Calculated properties

[DD-r²SCANH] AgAlS2 [P3m1], Ga substituting for Ag, 1 out of 9: theoretical widest gap near the Fermi level = 2.512 eV, theoretical gap between filled and empty levels = 2.512 eV [lab value: undoped AgAlS2 (chalcopyrite, I-42d): band gap = 3.13 eV]
[HSE06 hybrid DFT] Cd6SSeTe4 [P3m1], neutral Se-on-Te antisite (site 1 of 4), 36-atom cell: theoretical widest gap near the Fermi level = 1.048 eV, theoretical gap between filled and empty levels = 1.048 eV
[TPSSh] Li8PtO6 [R-3]: theoretical widest gap near the Fermi level = 3.494 eV, theoretical gap between filled and empty levels = 3.494 eV
[HSE06 hybrid DFT] CdGa2O4 [P-42m], Zn substituting for Ga, 1 out of 8: theoretical widest gap near the Fermi level = 2.296 eV, theoretical gap between filled and empty levels = 0.336 eV, net spin moment of the cell = 1 μB, largest spin moment on one atom = 0.201 μB [lab value: undoped CdGa2O4 (Fd-3m): band gap = 3.5 eV (powder, diffuse reflectance)]